DFT (PBEsol) run on Pb3Si2C3, neutral Pb vacancy (next to 3 C) in a sheet, 32-atom cell (remark: doubtful) finished: vacuum work function = 3.94 eV
DFT (PBEsol) run on ordered Mg₀.₅Zn₀.₅O(010) surface (space group No. 59), 4.2 Å slab finished: surface energy γ = 0.87 J/m²
r2SCAN meta-GGA run on AlCaLaO₄(100) surface (space group No. 107), 9.3 Å slab finished: electron affinity χ = 1.37 eV
DFT (PBEsol) run on CaGaGeH (space group P3m1) (remark: doubtful) finished: mean nearest-neighbor separation = 2.078 Å
r2SCAN meta-GGA run on SSiZr(100) surface (space group No. 129), 7.0 Å slab finished: electron affinity χ = 4.74 eV
DFT-LDA run on orthorhombic perovskite BaO₃Ti, biaxially strained by +1% in the (001) plane finished: calculated max. energy gap near EF = 2.026 eV, calculated energy gap between occupied and unoccupied states = 2.026 eV [expt.: BaO3Ti (P4mm): band gap 3.3 eV (n-type)]
DFT (PBEsol) run on ordered Hf₀.₂₅Zr₀.₇₅N(100) surface (space group No. 44), 7.9 Å slab finished: electronic DOS in a window of about ±0.2 eV centered on the Fermi energy = 0.584 states/eV per atom
DFT (PBEsol) run on Al₂As₅Ga₂In(100) surface (space group No. 119), 6.1 Å slab finished: surface energy γ = 0.74 J/m²
PET-OMat-S (machine-learned potential) run on GaBiSb6Se4Te8, sheet finished: formation energy from the elements = -0.21 eV/atom
DFT (PBEsol) run on BrCl₂CsCu(100) surface (space group No. 63), 7.2 Å slab finished: mean nearest-neighbor separation = 2.625 Å, distance between the top and bottom atomic planes of the slab = 6.715 Å, shortest interatomic contact = 2.281 Å
PBE+D3(BJ) run on Ga₃InS₂SeTe (space group No. 156) finished: average volume per atom = 25.3 A^3/atom
r2SCAN+D3(BJ) run on Cl₂YZr (space group No. 160), ultrathin sheet, layer count 1 (remark: doubtful) finished: vacuum work function = 4.94 eV
HSE06 hybrid DFT run on CPbSiTe, ultrathin sheet finished: calculated max. energy gap near EF = 1.234 eV, calculated energy gap between occupied and unoccupied states = 1.234 eV
PBEsol+D3(BJ) run on BiSb₃Se₃Te₃, Se_Sb⁰ defect (next to 3 Se) in a sheet, supercell of 20 atoms (remark: doubtful) finished: vacuum work function = 5.34 eV
HSE06@PBE run on Bi₂InS₆Sb (space group No. 8), ultrathin sheet, 2-layer-thick film finished: calculated smallest valence-to-conduction band gap at the same k-point = 1.633 eV
DFT (PBEsol) run on PdCdO3 (space group Cc) finished: calculated VBM–CBM gap = 0.00 eV
HSE06@PBE run on Cd2SSe (space group R3m), (11-20) surface, 4.2 Å film finished: calculated VBM–CBM gap = 2.85 eV
HSE06@PBE run on ordered CdSe₀.₅Te₀.₅(112̄0) surface (space group No. 160), 4.5 Å slab finished: ionization energy = 6.00 eV
DFT-LDA run on ordered Sc₀.₇₅Al₀.₂₅N (space group No. 139) finished: calculated VBM–CBM gap = 0.22 eV
DFT-LDA run on Li2RuSb2 (space group Cmcm) finished: formation energy from the elements = -0.16 eV/atom
DFT (PBE) run on HfNi₂Sn₂Zr (space group No. 160) finished: C13 = 77.73 GPa, C33 = 217.8 GPa, C44 = 78.72 GPa
DFT (PBE) run on ordered Ge₀.₂₅Si₀.₇₅O₂ (space group No. 5) finished: lattice constant a = 7.206 Å, unit-cell parameter b = 7.203 Å, c = 7.106 Å
WC run on O₃RuSr (space group No. 74), N_O defect (5-fold site), 1 in every 18 substituted finished: electronic DOS in a window of about ±0.4 eV centered on the Fermi energy = 0.459 states/eV per atom, spin polarization ratio near the Fermi energy = -26.88 %, M_tot per cell = 8.445 μ_B, highest spin magnetic moment among all atomic sites = 1.285 μ_B
PBE+D3(BJ) run on Cl₄Zr (space group No. 13) (remark: doubtful) finished: average volume per atom = 27.6 A^3/atom [expt.: volume 27.82 Å³/atom (diffraction)]